First-principles data

trigonal GaGeO3 (P-31m, No. 162) | GGA-PBEsol | birefringence (extraordinary less ordinary index) 0.064
rhombohedral CaGeF6 (R-3, No. 148) | HSE (remark: without LO-TO splitting) | highest zone-center phonon frequency 666 cm⁻¹
Nb6InSn (Pm-3), +1% uniaxial strain along [001] | r²SCAN | volume 18.7 Å³ per atom
SiS2-type BeI2 | rev-vdW-DF2 | volume 33.6 Å³ per atom [observed: volume 34.29 Å³/atom (diffraction)]
orthorhombic ordered Sn0.5Si0.5O2 (P222_1, No. 17) | HSE | computed smallest direct gap 4.764 eV
D1a Ni4W | GAM | density of states within about 0.2 eV of the Fermi level 0.956 states/eV per atom
Sn3GeO6 (R3) | rVV10 | volume 16.5 Å³ per atom
monoclinic CsO3Cl (P2_1/m, No. 11) | PBE0-1/3 | computed band gap 8.89 eV
orthorhombic GaAl3P3Sb (Amm2, No. 38) | SOGGA | lowest optical phonon at the zone centre (negative if imaginary) 41.66 cm⁻¹
rhombohedral ordered Mg0.75Hg0.25Se (R-3m, No. 166) | HSEsol | computed band gap 0.85 eV
hexagonal Sr2CuGa3 (P-6m2, No. 187) | r²SCAN | density of states within about 0.2 eV of the Fermi level 0.669 states/eV per atom | Drude plasma energy (mean over directions) 4.531 eV | Drude plasma energy (in the basal plane) 5.393 eV | Drude plasma energy (along c) 1.851 eV | resistivity times mean free path, ρλ (mean over directions) 14.16 10⁻¹⁶ Ω m² | resistivity times mean free path, ρλ (in the basal plane) 10.61 10⁻¹⁶ Ω m²
orthorhombic LuSi (Cmcm, No. 63), on the lattice of HfSi | HSE (remark: doubtful) | mean Fermi velocity 5.555 10⁵ m/s
tetragonal ordered GeAs0.25P0.75 (I4mm, No. 107) | vdW-DF3-opt1 | density of states within about 0.2 eV of the Fermi level 0.241 states/eV per atom
tetragonal SrPb2SnTe4 (P4/mmm, No. 123) | GW (G₀W₀@r²SCAN) | computed band gap 0.78 eV
tetragonal AgNbMoAl (P4mm, No. 99) | GGA-PBEsol (remark: without LO-TO splitting) | highest zone-center phonon frequency 274 cm⁻¹
tetragonal TiCu3S4 (I-42m, No. 121) | PET-MAD-S 1.6 (machine-learned potential) | lowest optical phonon at the zone centre (negative if imaginary) 76.31 cm⁻¹
TiV6Ga (Amm2) | PET-OMat-S (machine-learned potential) | lowest optical phonon at the zone centre (negative if imaginary) 106.1 cm⁻¹
TiOsGa2 (F-43m) | vdW-DF-C09 | computed band gap 0.00 eV
SiC (P3m1), +3% uniaxial strain along [11-20] | HISS | computed smallest direct gap 4.391 eV | energy relative to the unstrained cell 14.27 meV/atom | uniaxial stress, positive in tension 14.75 GPa [observed: unstrained SiC (3C, F-43m): smallest direct gap 6.0 eV (298 K)]
cubic Li2AuI (Fm-3m, No. 225) | GGA-PBEsol | lowest optical phonon at the zone centre (negative if imaginary) 46.51 cm⁻¹
orthorhombic InBPAs (Pmm2, No. 25) | HSE (remark: doubtful) | computed smallest direct gap 0.671 eV
AuSn2In (I4/mmm), on the lattice of AuAg2In | r²SCAN | mean distance to the nearest neighbour 2.891 Å | mean distance from the Sn site to its 12 nearest neighbours 2.964 Å
BaSr2CaSe4 (Cmmm), +1.5% biaxial strain in the (010) plane | TPSSh | computed band gap 2.78 eV
trigonal In2GaAs2Sb (P3m1, No. 156), -1.6% uniaxial strain along [0001] | DFT-LDA | density of states within about 0.2 eV of the Fermi level 0.065 states/eV per atom
rock-salt PbSe (Fm-3m), +4.5% shear strain between [110] and [001] | evGW@r²SCAN | computed smallest direct gap 0.801 eV [observed: unstrained PbSe (rocksalt, Fm-3m): smallest direct gap 0.29 eV (300 K, direct)]
Co3SiAl2 (P4/mmm) | HSE | formation energy -0.50 eV per atom
D019 Fe3Ga (P6_3/mmc, No. 194), +1.6% biaxial strain in the (10-10) plane | r²SCAN | density of states within about 0.2 eV of the Fermi level 0.480 states/eV per atom | spin polarisation near the Fermi level -27.62 % | largest spin moment on one atom 2.689 μB | energy relative to the unstrained cell -7.451 meV/atom | mean in-plane stress, positive in tension -0.751 GPa [observed: unstrained Fe3Ga (Fm-3m): ordered moment 2.5 μB (for Fe)]
orthorhombic ZnHfO3 (Pnma, No. 62) | r²SCAN+D3(BJ) (remark: doubtful: it includes the strain energy of another functional's geometry) | formation energy -2.84 eV per atom
triclinic K2ScInI4Br2 (P-1, No. 2), on the lattice of Rb2ScInI4Br2 | r²SCAN | mean distance to the nearest neighbour 2.964 Å | mean distance from the K site to its 7 nearest neighbours 3.662 Å
AlGa (Cm) | PET-OMAD-S (machine-learned potential) | volume 21.8 Å³ per atom
trigonal NbTa2Mo6 (P-31m, No. 162) | MS1 | density of states within about 0.2 eV of the Fermi level 0.471 states/eV per atom
IF (Cmcm) | DSH | computed band gap 3.06 eV